Computed values

1. Cd2 Zn1 (#225): AM05 (remark: doubtful) density of states within about 0.2 eV of the Fermi level 0.342 states/eV per atom, mean Fermi velocity 13.13 10⁵ m/s
2. La3NbO7 (Cmcm): optB86b-vdW (remark: doubtful: it includes the strain energy of another functional's geometry) energy of formation -3.56 eV per atom
3. Hf2MoSiC4 (P3m1), +2.25% uniaxial strain along [1-100]: GGA-PBEsol density of states within about 0.2 eV of the Fermi level 0.286 states/eV per atom, uniaxial stress, positive in tension 4.219 GPa
4. Hf1 Ir1 Li1 Pb1 (#216): PET-OMat-S (machine-learned potential) bulk modulus 132 GPa
5. ordered Cs0.5K0.5Br (#225): HSE theoretical band gap 5.16 eV
6. Sr2PtCu (R3m): SCAN+rVV10 volume 31.1 Å³ per atom
7. ZrTi7N4 (Imm2): r²SCAN energy of formation -1.43 eV per atom
8. Fe1 Hf2 Mn3 (#166): HSE (remark: doubtful) elastic constant C44 69.01 GPa, Poisson's ratio (Hill average) 0.205, longitudinal speed of sound in a polycrystal 4.692 km/s, transverse speed of sound in a polycrystal 2.857 km/s, elastic Debye temperature 363.2 K
9. Ba1 O1 S1 Zn1 (#186): r²SCAN volume 21.5 Å³ per atom [expt.: Ba1 O1 S1 Zn1 (Cmcm): volume = 19.47 Å³/atom (240 K, diffraction)]
10. Zr3SnH (Pm-3m), on the lattice of Ti3SnH: r2SCAN+SOC density of states within about 0.2 eV of the Fermi level 0.899 states/eV per atom
11. Cd3ZnS3Te (Pm), -1% biaxial strain in the (010) plane: r²SCAN lowest optical phonon at the zone centre (negative if imaginary) 40.65 cm⁻¹
12. Al1 Ge1 Zr1 (#189): OFR2 energy of formation -0.49 eV per atom
13. Hf1 O2 (#29), under biaxial strain of -2% in the (100) plane: r²SCAN energy relative to the unstrained cell 12.57 meV/atom, mean in-plane stress, positive in tension -9.001 GPa
14. Nb2 V1 Zn1 (#123): HSE volume 15.8 Å³ per atom
15. Al1 Ga1 Si4 Y4 (#12): PET-OMAD-S (machine-learned potential) energy of formation -0.79 eV per atom
16. Sc2InAl2N5 (C2/m), +1% biaxial strain in the (001) plane: r²SCAN (remark: without LO-TO splitting) top optical phonon 731 cm⁻¹
17. In4 P4 S1 Zn1 (#160): vdW-DF-C09 hole mass (harmonic mean over directions) 0.161 m_e
18. Au1 Cs2 H1 (#166): PET-MAD-S 1.6 (machine-learned potential) lowest optical phonon at the zone centre (negative if imaginary) 45.00 cm⁻¹
19. AgInTe2 (R3m): HSE lowest optical phonon at the zone centre (negative if imaginary) 27.70 cm⁻¹
20. Cd2 Hg1 S1 Te2 (#119): PBEsol0 theoretical band gap 1.28 eV
21. C1 In1 Ta2 (#160), keeping the Hf2InC lattice: DFT-LDA density of states within about 0.2 eV of the Fermi level 0.427 states/eV per atom, mean Fermi velocity 4.560 10⁵ m/s
22. Al1 Ge1 Sc1 (#189): rSCAN volume 17.8 Å³ per atom
23. Hf2TiSeS5 (P1): rVV10 hole mass (harmonic mean over directions) 0.601 m_e, shear modulus (Hill average) 25.22 GPa, Young's modulus (Hill average) 62.38 GPa, highest zone-centre vibration of the computed cell 318.8 cm⁻¹, energy of mixing from Hf2TiSe6 and Hf2TiS6 in the R-3 structure 0.687 meV/atom, Poisson's ratio (Hill average) 0.237
24. W10AgAu (C2/m): GGA-PBEsol bulk modulus 286 GPa